formula & space group & case & theory & remark & computed lowest direct bandgap [eV] & measured \\
\hline
orthorhombic AlBAs2 & I212121 & -2% axial strain in the [001] direction & HSE06@PBE & - & 1.328 & - \\
cubic Ba3NSb & Pm-3m & constrained to the Sr3NSb lattice & PBE0 & - & 0.780 & - \\
zinc-blende ZnS & F-43m & +1% biaxial strain in the (001) plane, other dimensions held & HSE06@PBE & - & 3.284 & ZnS (sphalerite, F-43m): band gap = 3.8 eV (p-type) \\
rhombohedral ordered InP0.2As0.8 & R3m & applied [11-20]–[1-100] shear of +2.25% & DFT-r2SCAN & - & 0.201 & - \\
BaSrW2O8 & I-4 & +0.75% biaxial strain in the (001) plane & DFT-HSE06 & - & 5.920 & - \\
rutile TiO2 & - & +1.5% isotropic strain within the (001) plane & DFT-r2SCAN & - & 2.231 & unstrained TiO2 (rutile, P42/mnm): smallest direct gap = 3.2 eV \\
WMo3S8 & Imm2 & - & GFN1-xTB (tight binding) & doubtful: it relaxed to a cell whose proportions differ from the given one's by over 8% & 1.252 & - \\
tetradymite-type Sb2SeTe2 & R-3m & +1.5% uniaxial strain along [11-20] & PBEsol0 & doubtful: the step to a band edge, which was taken from another method's bands, may not hold here & 0.158 & unstrained Sb2SeTe2 (R-3m): band gap = 0.34 eV (296 K, optical transmission) \\
tetragonal YCd4SbO4 & P4/mmm & - & DFT-HSE06 & - & 0.583 & - \\
orthorhombic HfGeO4 & Cmmm & constrained to the HfSnO4 lattice & HSE06@PBE & - & 2.215 & - \\
hexagonal HCdOCl & P63mc & - & GW (G0W0 from PBE) & - & 4.257 & - \\
α-PbO2-type SnO2 & Pbcn & -1.5% axial strain in the [100] direction & HSE03 & - & 2.886 & SnO2 (Pbcn): band gap = 3.74 eV (film, optical transmission) \\
YbZrWO6 & P4mm & - & LDA+U & doubtful: the gap is so narrow that the bands may be crossed or inverted; 4f levels left out & 0.425 & - \\
trigonal Mg3Cd3SeTe5 & P3m1 & applied [11-20]–[1-100] shear of +4.5% & HSE06@PBE & - & 1.736 & - \\
monoclinic ZrSi5N8 & Pm & -1.5% isotropic strain within the (010) plane & HSE06@PBE & - & 4.348 & - \\
tetragonal BaTiO3 & - & -1% isotropic strain within the (001) plane & DFT-PBE & - & 2.487 & unstrained BaTiO3 (tetragonal, P4mm): smallest direct gap = 3.05 eV (single crystal, 298 K, from k^2 extrapolation, optical absorption edge) \\
orthorhombic ordered Si0.75Ge0.25O2 & Pmmm & - & PBE0@PBE & - & 6.880 & - \\
Na2CuCl3 & P-3m1 & - & LDA (VWN) & - & 1.604 & - \\
orthorhombic ordered Sn0.5Ge0.5O & Cmc21 & - & GW (G0W0 from PBE) & - & 2.677 & - \\
monoclinic Sn5O6 & P21/c & - & GLLB-SC & - & 3.094 & - \\
wurtzite AlP & - & constrained to the GaP lattice & DFT-HSE06 & - & 3.206 & unstrained AlP (cubic, F-43m): smallest direct gap = 3.6 eV (4.2 K, at Γ point) \\
zinc-blende BP & F-43m & - & HSE06@PBE & - & 4.320 & BP (F-43m): smallest direct gap = 4.25 eV (film, photo- and electroreflectance) \\
ordered Sn3Mg0.5Zn0.5O4 & - & sheet, ε_biax = +4% in plane & WC & - & 2.499 & - \\
rhombohedral Sb2SSeTe & R3m & -1.5% isotropic strain within the (0001) plane & PBE+D3(BJ) & - & 0.364 & - \\